Simulation summary

According to PET-OMAD-S (machine-learned potential), orthorhombic Ga3AlAs4 in Pmm2 (-2% biaxial strain in the (100) plane) has an average volume per atom of 22.2 Å³/atom. At the PET-OMAD-S (machine-learned potential) level, Mo2N in I41/amd (+3.6% biaxial strain in the (001) plane) shows an average volume per atom of 12.3 Å³/atom. As measured, unstrained Mo2N (I41/amd) has a volume of 11.76 Å³/atom (diffraction).